Calculated properties

hcp elemental cadmium, at 2 GPa
functional: DFT (PBEsol)
remark: without LO-TO splitting
highest-frequency Γ mode without LO–TO splitting: 118 cm^-1

K4ZnBiAs (space group R3m, no. 160)
functional: DFT (PBE)
remark: without LO-TO splitting
highest-frequency Γ mode without LO–TO splitting: 286 cm^-1

Zr3GeO8 (space group Pmm2, no. 25)
functional: rigid-ion Morse (force field)
remark: doubtful: it relaxed to a cell whose proportions differ from the given one's by over 8%; without LO-TO splitting
highest-frequency Γ mode without LO–TO splitting: 1085 cm^-1

Cd2SeTe (space group P-4m2), -0.8% biaxial strain in the (001) plane
functional: PET-OMAD-S+D3(BJ) (machine-learned potential)
remark: without LO-TO splitting
highest-frequency Γ mode without LO–TO splitting: 183 cm^-1

SiGe7 (space group Pmm2)
functional: DFT (PBEsol)
remark: without LO-TO splitting
highest-frequency Γ mode without LO–TO splitting: 385 cm^-1

TaSi4C5 (space group R3m, no. 160)
functional: PET-OMat-S (machine-learned potential)
remark: without LO-TO splitting
highest-frequency Γ mode without LO–TO splitting: 845 cm^-1

3R-WS2 (space group R3m), +2% biaxial strain in the (10-10) plane, other dimensions held
functional: optB88-vdW
remark: without LO-TO splitting
highest-frequency Γ mode without LO–TO splitting: 418 cm^-1
measured: WS2 (P63/mmc): highest zone-centre phonon = 438 cm⁻¹ (at 300 K, by infrared reflectance, on a pressed pellet)

ZnGeN2 (zinc germanium dinitride) (space group P-6m2, no. 187)
functional: PET-OMAD-S (machine-learned potential)
remark: without LO-TO splitting
highest-frequency Γ mode without LO–TO splitting: 520 cm^-1
measured: ZnGeN2 (Pna21): highest zone-centre phonon = 785.9 cm⁻¹ (single crystal, polarized micro-Raman)

Sr2ZrNbO6 (space group P4/mmm, no. 123)
functional: PET-OMat-S (machine-learned potential)
remark: without LO-TO splitting
highest-frequency Γ mode without LO–TO splitting: 750 cm^-1

InAl2As3 (space group P3m1, no. 156)
functional: DFT-LDA
remark: without LO-TO splitting
highest-frequency Γ mode without LO–TO splitting: 370 cm^-1

GaN (gallium mononitride), at 2.5 GPa
functional: Tersoff (force field)
remark: without LO-TO splitting
highest-frequency Γ mode without LO–TO splitting: 801 cm^-1
measured: GaN (P63mc) at ambient pressure: highest zone-centre phonon = 692 cm⁻¹ (300 K, inelastic x-ray scattering)

Ru (elemental ruthenium), (0001) plane strained biaxially by +0.5%
functional: DFT (PBEsol)
remark: without LO-TO splitting
highest-frequency Γ mode without LO–TO splitting: 268 cm^-1

BaSr2Ti3O9 (space group P-3m1, no. 164)
functional: rigid-ion Morse (force field)
remark: without LO-TO splitting
highest-frequency Γ mode without LO–TO splitting: 788 cm^-1

WC-type niobium(III) nitride
functional: DFT (PBE)
remark: without LO-TO splitting
highest-frequency Γ mode without LO–TO splitting: 532 cm^-1

MgZnO2 (space group Pmc21, no. 26), +3% [100] uniaxial strain, lateral dimensions fixed
functional: r2SCAN meta-GGA
remark: without LO-TO splitting
highest-frequency Γ mode without LO–TO splitting: 533 cm^-1

TiW (space group Cmmm, no. 65), (010) plane strained biaxially by +3%
functional: DFT (PBE)
remark: without LO-TO splitting
highest-frequency Γ mode without LO–TO splitting: 210 cm^-1

anatase (titanium(IV) oxide), -1% strain applied along the [110] axis
functional: GFN1-xTB (tight binding)
remark: without LO-TO splitting
highest-frequency Γ mode without LO–TO splitting: 552 cm^-1
measured: unstrained TiO2 (anatase, I41/amd): highest zone-centre phonon = 639 cm⁻¹ (powder, Raman)

InOBr (space group Pmmn), +3% uniaxial strain along [010]
functional: PBE+D3(BJ)
remark: without LO-TO splitting
highest-frequency Γ mode without LO–TO splitting: 552 cm^-1

hcp lutecium
functional: PET-OMAD-S (machine-learned potential)
remark: without LO-TO splitting
highest-frequency Γ mode without LO–TO splitting: 112 cm^-1

zinc-blende SiGe (space group F-43m)
functional: PET-OMat-S (machine-learned potential)
remark: without LO-TO splitting
highest-frequency Γ mode without LO–TO splitting: 399 cm^-1
measured: Si0.5Ge0.5 (diamond-type random alloy, Fd-3m): highest zone-centre phonon = 490 cm⁻¹ (film, 300 K, Raman scattering)

wurtzite GaAs (space group P63mc)
functional: GFN1-xTB (tight binding)
remark: without LO-TO splitting
highest-frequency Γ mode without LO–TO splitting: 216 cm^-1
measured: GaAs (P63mc): highest zone-centre phonon = 267 cm⁻¹ (nanostructure, Raman scattering at room temperature)

MgCd2MnS4 (space group Pm, no. 6)
functional: DFT (PBEsol)
remark: without LO-TO splitting
highest-frequency Γ mode without LO–TO splitting: 327 cm^-1

RuNi7Si4 (space group P-3m1, no. 164)
functional: PET-OMat-S (machine-learned potential)
remark: without LO-TO splitting
highest-frequency Γ mode without LO–TO splitting: 393 cm^-1

CoPtAl2 (space group P4/mmm, no. 123)
functional: PET-OMat-S (machine-learned potential)
remark: without LO-TO splitting
highest-frequency Γ mode without LO–TO splitting: 406 cm^-1

GaAlN2 (space group R3m, no. 160), at 0.5 GPa
functional: DFT (PBE)
remark: without LO-TO splitting
highest-frequency Γ mode without LO–TO splitting: 694 cm^-1

HfGeSiN4 (space group Cm, no. 8)
functional: PET-OMAD-S (machine-learned potential)
remark: without LO-TO splitting
highest-frequency Γ mode without LO–TO splitting: 932 cm^-1

Fe2Co3Ag3 (space group Pmmm)
functional: EAM (force field)
remark: without LO-TO splitting
highest-frequency Γ mode without LO–TO splitting: 243 cm^-1

CdHgSTe (space group P3m1, no. 156), +0.5% strain applied along the [0001] axis
functional: PBEsol+D3
remark: without LO-TO splitting
highest-frequency Γ mode without LO–TO splitting: 277 cm^-1

La2O3 (lanthanum sesquioxide) (space group P-3m1, no. 164)
functional: PET-MAD-S 1.6 (machine-learned potential)
remark: without LO-TO splitting
highest-frequency Γ mode without LO–TO splitting: 444 cm^-1
measured: highest zone-centre phonon = 408 cm⁻¹ (single crystal, Raman spectroscopy)

trigonal tellurium, +1.6% strain applied along the [11-20] axis
functional: DFT-LDA
remark: without LO-TO splitting
highest-frequency Γ mode without LO–TO splitting: 127 cm^-1
measured: unstrained Te (hexagonal (trigonal) tellurium, P3121): highest zone-centre phonon = 141.1 cm⁻¹ (Raman)

Cu2O (space group Pn-3m), +2.4% biaxial strain in the (110) plane
functional: MACE-MPA-0 (machine-learned potential)
remark: without LO-TO splitting
highest-frequency Γ mode without LO–TO splitting: 592 cm^-1
measured: unstrained Cu2O (cuprite, Pn-3m): highest zone-centre phonon = 605 cm⁻¹ (single crystal, infrared reflectance with Kramers-Kronig transformation)

Cs2ZrCl3I3 (space group R3m, no. 160)
functional: PET-OMat-S (machine-learned potential)
remark: without LO-TO splitting
highest-frequency Γ mode without LO–TO splitting: 301 cm^-1